Computed values

1. K2HgTe4 (I-42d): DFT (r2SCAN) density 4.72 g/cm³, energy above competing phases 79 meV/atom, cohesive energy 2.20 eV/atom
2. Ag2HfF6 (P-3m1): hybrid DFT (HSE06) volume 15.7 Å³/atom
3. orthorhombic Cu1 Ge2 Rb1 S5 (P222$_1$): hybrid DFT (HSE06) calculated least direct gap 2.65 eV
4. cubic CdBe$_3$S$_4$ (cadmium beryllium sulfide) (P$\bar{4}$3m): HSEsol calculated band gap 4.02 eV
5. A15 Mo$_3$Be: DFT (r2SCAN) formation energy 0.00 eV/atom
6. hexagonal CrRu$_3$ intermetallic (P6$_3$/mmc): DFT (r2SCAN) density 11.00 g/cm³, energy above competing phases 41 meV/atom, cohesive energy 5.55 eV/atom, states at Fermi level 0.76 per eV per atom
7. orthorhombic rubidium metavanadate (Pbcm): r2SCAN+rVV10 net magnetic moment 0.00 μB/atom
8. orthorhombic MgTiMo$_2$O$_6$ (magnesium titanium molybdenum oxide) (Imm2), transition: Néel: r2SCAN+U fit to orders Curie-Weiss temperature by the fit to orders -156 K, magnon bandwidth by the fit to orders 21 meV, magnon speed by the fit to orders 6.8 km/s
9. rhombohedral NiTcCl$_6$ (nickel technetium chloride) (R$\bar{3}$), transition: Curie: r2SCAN+rVV10 fit to orders, mean field mean-field Curie temperature by the fit to orders 297 K
10. Cs2Co3Cl8 (Cmmm): r2SCAN+U+rVV10 net magnetic moment 0.00 μB/atom
11. monoclinic Se4 Si1 Sr2 (P2$_1$/m): HSEsol calculated least direct gap 3.15 eV, density 4.55 g/cm³, energy above competing phases -26 meV/atom
12. hexagonal YPdTl intermetallic (P$\bar{6}$2m): DFT (r2SCAN) density 9.99 g/cm³, energy above competing phases -31 meV/atom, cohesive energy 4.16 eV/atom, states at Fermi level 0.75 per eV per atom
13. rutile titanium dioxide (P4$_2$/mnm): HSE06+D3 volume 10.1 Å³/atom; vs experiment: volume = 10.41 Å³/atom (diffraction)
14. La6N5F3 (R-3m): hybrid DFT (HSE06) calculated least direct gap 1.38 eV
15. rhombohedral La$_2$CdAl$_3$ intermetallic (R$\bar{3}$m): DFT (r2SCAN) volume 23.2 Å³/atom
16. hexagonal RbAcS$_2$ (rubidium actinium sulfide) (P6$_3$mc): hybrid DFT (HSE06) volume 33.3 Å³/atom
17. monoclinic FrCuCl$_3$ (francium copper chloride) (C2/c): r2SCAN+rVV10 largest atomic moment 0.59 μB, magnetisation 0.00 T, lead of parallel spins over the best other order -3 meV per magnetic atom
18. monoclinic Na$_2$Sn$_3$Br$_8$ (sodium tin bromide) (C2/m): r2SCAN+rVV10 formation energy -1.06 eV/atom
19. tetragonal K$_3$TaTe$_4$ (potassium tantalum telluride) (P$\bar{4}$2$_1$c): DFT (PBE) net magnetic moment 0.00 μB/atom
20. trigonal B6 Bi1 Ge1 Na2 (P$\bar{3}$m1): r2SCAN+rVV10 volume 15.2 Å³/atom
21. cubic LaCu$_3$Ga$_4$O$_{12}$ (lanthanum copper gallium oxide) (Im$\bar{3}$): DFT (r2SCAN) density 6.70 g/cm³, cohesive energy 4.81 eV/atom
22. hexagonal MoFeNi$_6$ intermetallic (P$\bar{6}$m2): DFT (r2SCAN) largest atomic moment 3.34 μB, magnetisation 0.79 T, size of the spin polarisation at Fermi level 8 %, lead of parallel spins over the best other order 17 meV per magnetic atom
23. triclinic ThSnBr$_6$ (thorium tin bromide) (P$\bar{1}$): r2SCAN+rVV10 formation energy -1.54 eV/atom
24. rhombohedral manganese dioxide (R$\bar{3}$m): r2SCAN+rVV10 formation energy -1.99 eV/atom; vs experiment: MnO2 (pyrolusite, P42/mnm): formation enthalpy = -520.9 kJ/mol, or -1.8 eV/atom (298 K)
25. Cs2HgSiO4 (I-4): r2SCAN+rVV10 calculated band gap 2.43 eV
26. URuGe (Pnma): DFT (r2SCAN) volume 18.8 Å³/atom
27. tetragonal Ba2 Ca1 Cl1 F6 Rb1 (P4/mbm): the learned potential PET-MAD, at its own relaxed structure and not DFT's volume in a learned potential, at its own relaxed structure 19.44 Å³ per atom, formation energy in a learned potential, at its own relaxed structures -3.731 eV per atom, energy above rivals in a learned potential, at its own relaxed structures 138 meV per atom
28. SmPt2In intermetallic (P63/mmc, hexagonal): DFT (PBE) volume 21.2 Å³/atom
29. Fe2V4O13 (P-1): r2SCAN+U volume 18.4 Å³/atom; vs experiment: Fe2V4O13 (P21/c): volume = 14.66 Å³/atom (diffraction)
30. KSbSe2 (Cc): DFT (r2SCAN) density 3.28 g/cm³, cohesive energy 2.87 eV/atom
31. LuRu2C2 (R-3m), no spin: DFT (r2SCAN) volume 12.7 Å³/atom
32. B2 sodium fluoride: r2SCAN0 net magnetic moment 0.00 μB/atom